Simulation summary

Within HSE06 hybrid DFT, niobium incorporated on the tantalum sublattice in 1:2 ordered perovskite Ba3CaO9Ta2 (1 out of 6) is found to have a unit cell dimension a of 5.900 Å, a lattice parameter c of 7.297 Å, an avg. dopant–NN distance (6 neighbors) of 2.007 Å and a ΔV_atom/V_atom of -0.001 %. Within r2SCAN meta-GGA, monoclinic AlGa5InSb7 (Cm, monoclinic) is found to have a unit cell dimension a of 31.28 Å, a b lattice parameter of 4.387 Å and a lattice parameter c of 6.199 Å. Within r2SCAN meta-GGA, monoclinic Al2AsIn3N4 (Cm, monoclinic) is found to have a unit cell dimension a of 6.104 Å, a b lattice parameter of 3.519 Å, a lattice parameter c of 14.73 Å, a volumetric mass density of 5.608 g/cm3, an average distance from each atom to its closest neighbor of 2.048 Å and an average N nearest-neighbor distance of 1.988 Å. Within HSE06 hybrid DFT, trigonal AsGaRa (P3m1, trigonal) is found to have a unit cell dimension a of 4.391 Å, a lattice parameter c of 5.485 Å, a volumetric mass density of 6.721 g/cm3, an average distance from each atom to its closest neighbor of 2.939 Å and a shortest nearest-neighbor distance of 2.711 Å. Within r2SCAN meta-GGA, triclinic As2CuFe2H2O10 (P-1, triclinic) (remark: not the ground state) is found to have a unit cell dimension a of 5.143 Å, a b lattice parameter of 5.285 Å and a lattice parameter c of 7.551 Å. Within r2SCAN meta-GGA, cobalt incorporated on the silicon sublattice in tetragonal AlBaSi2Zn (I-4m2, tetragonal) (10% Co-doped) is found to have a unit cell dimension a of 4.468 Å, a lattice parameter c of 10.37 Å, an avg. dopant–NN distance (5 neighbors) of 2.382 Å and a ΔV_atom/V_atom of -1.092 %. Within r2SCAN meta-GGA, P substituting for N in CuNO3 (R-3c) (1 in 8) is found to have a unit cell dimension a of 4.737 Å, a lattice parameter c of 15.59 Å, an avg. dopant–NN distance (3 neighbors) of 1.484 Å and a ΔV_atom/V_atom of 2.163 %. Bismuth incorporated on the chromium sublattice (site 2 of 2) in rhombohedral Cr2MoO6V (R3, rhombohedral) (1 out of 8) was studied in DFT (PBEsol), where its unit cell dimension a equals 4.861 Å, its lattice parameter c equals 14.60 Å, its avg. dopant–NN distance (6 neighbors) equals 2.285 Å and its ΔV_atom/V_atom equals 5.249 %. tetragonal HfPtRhZn (I-4m2, tetragonal) was studied in r2SCAN meta-GGA, where its unit cell dimension a equals 4.149 Å and its lattice parameter c equals 7.225 Å. monoclinic AsCd2Mg2Te7Zn4 (Cm, monoclinic) (intermediate pair configuration) was studied in r2SCAN meta-GGA, where its unit cell dimension a equals 27.22 Å, its b lattice parameter equals 8.733 Å, its lattice parameter c equals 8.647 Å and its d_min(As–As) equals 6.145 Å. rhombohedral INa2O6Sc (R-3, rhombohedral) was studied in r2SCAN meta-GGA, where its unit cell dimension a equals 5.480 Å, its lattice parameter c equals 13.44 Å, its volumetric mass density equals 4.474 g/cm3, its average distance from each atom to its closest neighbor equals 1.987 Å and its shortest nearest-neighbor distance equals 1.870 Å. Within r2SCAN meta-GGA, tetragonal CGa2Ru2Y (P4/mmm, tetragonal) is found to have a unit cell dimension a of 4.078 Å and a lattice parameter c of 5.495 Å. tetragonal Ga2Rh2Sr (P4/nmm, tetragonal) was studied in r2SCAN meta-GGA, where its unit cell dimension a equals 4.369 Å, its lattice parameter c equals 9.948 Å, its volumetric mass density equals 7.571 g/cm3, its average distance from each atom to its closest neighbor equals 2.643 Å and its shortest nearest-neighbor distance equals 2.492 Å. Within r2SCAN meta-GGA, monoclinic Bi2CaMn2 (P2_1/m, monoclinic) (remark: not the ground state) is found to have a unit cell dimension a of 7.692 Å, a b lattice parameter of 4.211 Å, a lattice parameter c of 8.127 Å, a volumetric mass density of 7.219 g/cm3, an average distance from each atom to its closest neighbor of 2.938 Å and a β (conventional cell) of 96.98 deg. Within r2SCAN meta-GGA, B substituting for Ga in In3GaP4 (P-4m2) (1 in 4) is found to have a unit cell dimension a of 4.046 Å, a lattice parameter c of 11.55 Å, an avg. dopant–NN distance (4 neighbors) of 2.099 Å and a ΔV_atom/V_atom of -2.807 %. Experiment gives Mn2CoGe (F-43m) a = 5.8 Å (polycrystal, powder XRD). inverse Heusler Mn2CoGe (F-43m) was studied in DFT (PBEsol) (remark: doubtful), where its unit cell dimension a equals 5.648 Å, its volumetric mass density equals 8.900 g/cm3, its average distance from each atom to its closest neighbor equals 2.446 Å and its shortest nearest-neighbor distance equals 2.446 Å. Iron incorporated on the ruthenium sublattice (site 1 of 2) in tetragonal Al5RhRu4 (P4/mmm, tetragonal) (1 out of 16) was studied in r2SCAN meta-GGA, where its unit cell dimension a equals 2.984 Å, its lattice parameter c equals 14.89 Å, its avg. dopant–NN distance (8 neighbors) equals 2.652 Å and its ΔV_atom/V_atom equals 0.145 %. Within DFT (PBEsol), trigonal IrNi2Ru4 (P3m1, trigonal) is found to have a unit cell dimension a of 2.667 Å and a lattice parameter c of 28.95 Å. Within r2SCAN+D3(BJ), bismuth incorporated on the selenium sublattice (next to 3 Hf) in trigonal ordered Hf0.5Zr0.5SeTe (P-3m1, trigonal) (1 out of 16) is found to have a unit cell dimension a of 3.874 Å, a lattice parameter c of 26.05 Å, an avg. dopant–NN distance (3 neighbors) of 2.941 Å and a ΔV_atom/V_atom of 0.086 %. Measurements on ILiO3 (P63) find a = 5.481, c = 5.171 Å (α, single crystal) and a density of 4.502 g/cm³ (305 K). Within DFT (PBEsol), α-ILiO3 is found to have a unit cell dimension a of 5.404 Å, a lattice parameter c of 5.062 Å, a volumetric mass density of 4.717 g/cm3, an average distance from each atom to its closest neighbor of 1.881 Å and a shortest nearest-neighbor distance of 1.834 Å. Within r2SCAN meta-GGA, yttrium incorporated on the barium sublattice in tetragonal BaSe2Te (P4mm, tetragonal) (1 out of 8) is found to have a unit cell dimension a of 5.417 Å, a lattice parameter c of 4.283 Å, an avg. dopant–NN distance (8 neighbors) of 3.172 Å and a ΔV_atom/V_atom of -1.401 %. Within r2SCAN meta-GGA, RhAsP (P21/c) is found to have a unit cell dimension a of 5.941 Å, a b lattice parameter of 5.948 Å, a lattice parameter c of 5.997 Å, a volumetric mass density of 7.098 g/cm3, an average distance from each atom to its closest neighbor of 2.332 Å and a β (conventional cell) of 112.8 deg. Within r2SCAN meta-GGA, hexagonal In3Mg2Ni3 (P6_3/mcm, hexagonal) is found to have a unit cell dimension a of 7.493 Å and a lattice parameter c of 5.473 Å. Within HSE06 hybrid DFT, orthorhombic BiLi9Sb2 (Immm, orthorhombic) is found to have a unit cell dimension a of 4.648 Å, a b lattice parameter of 6.553 Å, a lattice parameter c of 13.94 Å, a volumetric mass density of 4.029 g/cm3, an average distance from each atom to its closest neighbor of 2.827 Å and a shortest nearest-neighbor distance of 2.821 Å.